First-principles data

Crystal	Symmetry	System	Functional	Remark	Result	expt.
MgZnO$_2$	P3m1	-	PET-MAD-S 1.6+D3(BJ) (machine-learned potential)	-	energy difference ΔE relative to Cmmm (form 1) -37.65 meV atom⁻¹	-
InGaSe2	R3m	+2% biaxial strain in the (0001) plane, other dimensions held	PBE+D3(BJ)	-	minimum optical phonon frequency ω$_{min}$ at the Γ point (imaginary modes negative) 45.88 1/cm	-
Bi3AsSeSTe4	-	sheet	PBE+D3	doubtful	VBM depth below vacuum 5.23 eV	-
6H-SiC	P6$_3$mc	under biaxial strain of +1.5% in the (0001) plane	PBE	without LO-TO splitting	ω$_{max}$(Γ) 905 1/cm	unstrained SiC (3-layer polytype, F-43m): highest zone-centre phonon 795 cm⁻¹ (Raman)
cubic Li$_3$Bi	-	under biaxial strain of +1.2% in the (001) plane	PBEsol	-	minimum optical phonon frequency ω$_{min}$ at the Γ point (imaginary modes negative) 159.3 1/cm	-
MoWS$_4$	P$\bar{6}$m2	under biaxial strain of +2% in the (0001) plane	GFN1-xTB (tight binding)	doubtful: it relaxed to a cell whose proportions differ from the given one's by over 8%	atomic volume 17.9 Å^3/atom	-
HgPb$_2$TeO$_6$	Fm$\bar{3}$m	-	PBE	-	atomic volume 15.0 Å^3/atom	-
W$_3$MoO$_{12}$	I4mm	-0.8% [001] uniaxial strain	PBEsol	doubtful	electron band mass 0.23 m_e	-